Simulation summary

When Ti4SnGeAs2Te4 in I-42m (at 3 GPa) is calculated with r²SCAN+D3(BJ), the volume strain εV is -2.920 %.
When K2AlH5 in P4/mmm is calculated with SevenNet-0 (machine-learned potential), the C44 is 10.74 GPa, the ν (Hill average) is 0.234, the longitudinal sound velocity vl (polycrystalline) is 4.563 km/s, the transverse acoustic velocity vT in polycrystalline form is 2.688 km/s and the elastic Debye temperature θD is 356.5 K.
When KTl2TaO4 in Cm is calculated with DFT-PBEsol, the formation enthalpy is -1.8 eV/atom.
We ran LDA (VWN) on Mg2ScAg in P4/mmm and found that its N(E) within ~0.4 eV of EF is 0.748 states/eV per atom.
When La2Pd2SiAs in P-6m2 is calculated with PET-OMAD-S (machine-learned potential), the bulk modulus is 92 GPa.
When CaSnSe2 in P4/mmm is calculated with SevenNet-l3i5 (machine-learned potential), the G_Hill is 22.48 GPa, the Hill-averaged Young's modulus is 57.64 GPa, the C11 is 73.98 GPa, the C12 is 39.79 GPa, the C13 is 19.24 GPa and the C33 is 92.83 GPa.
We ran DFT-r2SCAN on kotulskite (PdTe) in P6_3/mmc and found that its mean atomic volume is 22 Å³ per atom. Measurements on it find a volume of 21.17 Å³/atom (diffraction).
We ran DFT (LDA) on HfSn3S3Se5 in P3m1 ([11-20] axis strained by +1.5%, remaining dimensions unchanged) and found that its total energy per atom referenced to zero strain is 1.861 meV/atom and its axial stress under uniaxial loading (tensile positive) is 1.749 GPa.
We ran PBEsol+DMFT on CoIn in Pm-3m and found that its largest local d moment surviving at long times in the paramagnet is 0.382 Bohr magnetons, its instantaneous d-shell moment (maximum over sites) is 1.419 Bohr magnetons and its quasiparticle mass renormalisation is 1.862.
When Nb4N5 in I4/m (biaxially strained by -0.8% in the (001) plane) is calculated with DFT (LDA), the calculated band-gap energy is 0.0 eV.
When Hf4PtPd in P4/mmm (-2.4% [001] uniaxial strain) is calculated with PET-OMAD-S (machine-learned potential) (remark: without LO-TO splitting), the highest optical phonon frequency at Γ is 170 cm^-1.
When K2InF5 in P4/mmm is calculated with DFT-PBEsol, the me* is 0.65 m_0.
We ran DFT-r2SCAN on Ba2SnPbO6 in C2/m and found that its me* is 0.34 m_0.
We ran DFT (LDA) on CrCdGaF6 in P312 (remark: doubtful: it relaxed to a cell whose proportions differ from the given one's by over 8%) and found that its me* is 1.38 m_0.
We ran DFT-PBEsol on Sr2AuO4 in I4/mmm (in the unit cell of Sr2CuO4) and found that its N(E) within ~0.2 eV of EF is 0.087 states/eV per atom.
When Au2Zn in C2/m is calculated with DFT (LDA), the N(E) within ~0.4 eV of EF is 0.261 states/eV per atom.
We ran HSE12 on Cd3HgTe4 in R3m and found that its mean atomic volume is 35 Å³ per atom.
When ZnSeO4 in I4_1/a is calculated with r²SCAN+rVV10 (remark: doubtful: two programs disagree under rVV10), the unit cell dimension c is 13.70 Å.
We ran HSE12 on Zn2ScPd2 in C2/m (in the unit cell of Mg2ScPd2) (remark: without LO-TO splitting) and found that its highest optical phonon frequency at Γ is 189 cm^-1.
When In5NP2As2 in R3m (biaxially strained by -2.4% in the (0001) plane) is calculated with vdW-DF3-opt1, the total energy per atom referenced to zero strain is 11.72 meV/atom and the mean in-plane stress (negative in compression) is -3.184 GPa.
We ran DFT-r2SCAN on Ca2AuSn in P4/mmm and found that its crystallographic density Dx is 6.383 g/cm3, its mean nearest-neighbour distance is 3.182 Å, its a-axis length is 3.595 Å, its unit cell dimension c is 7.967 Å and its mean distance between the gold site and the 8 closest atoms is 3.132 Å.
We ran DFT-HSE06 on HfRu2B2 in I4/mmm and found that its bulk modulus is 115 GPa.
When tetragonal ZrO2 ([100], [001] shear strain component = +1.5%) is calculated with AM05, the mean electronic dielectric constant ε∞ is 5.536 and the n_avg (long-wavelength limit, mean over directions) is 2.353. Measurements on ZrO2 (tetragonal, P42/nmc) find a refractive index of 2.05 (film, visible region, approximate). Measurements on unstrained ZrO2 (tetragonal, P42/nmc) find an electronic permittivity of 4.9 (average over directions).
When ordered In0.5Al0.5P in P-4m2 is calculated with AM05, the mean atomic volume is 23 Å³ per atom.
We ran DFT-PBEsol on AlRhF6 in R-3 and found that its mean atomic volume is 11 Å³ per atom.
We ran SevenNet-0 (machine-learned potential) on LiCuGa2S4 in I-4 and found that its mean atomic volume is 20 Å³ per atom.
When Ti2Pt2SiGe in P-4m2 is calculated with PET-OMAD-S (machine-learned potential), the transverse acoustic velocity vT in polycrystalline form is 2.580 km/s and the elastic Debye temperature θD is 335.3 K.
We ran GW (G₀W₀@r²SCAN) on Pb5SSe4 in R3m and found that its calculated band-gap energy is 1.3 eV.
We ran PET-OMat-S (machine-learned potential) on YZnIn2 in P4/mmm (remark: without LO-TO splitting) and found that its highest optical phonon frequency at Γ is 179 cm^-1.
When TiSnS4 in I-4 is calculated with DFT-r2SCAN, the lowest optical phonon frequency at Γ (imaginary shown as negative) is 80.80 cm^-1, the mean κ_lat (T = 300 K) is 1.917 W m-1 K-1, the κL,c(300 K) is 2.579 W m-1 K-1 and the mean phonon thermal conductivity κph at 300 K, excluding phonon-isotope scattering is 1.930 W m-1 K-1.
When ordered MgPbP0.5As1.5 in C2 is calculated with PBEsol0, the calculated band-gap energy is 1.0 eV.
When Ba2PdCuP2 in Amm2 is calculated with DFT-r2SCAN, the a-axis length is 9.378 Å, the unit cell dimension b is 4.201 Å, the unit cell dimension c is 7.282 Å, the crystallographic density Dx is 5.864 g/cm3, the mean nearest-neighbour distance is 2.738 Å and the mean Cu–neighbor distance (3 nearest neighbors) is 2.427 Å.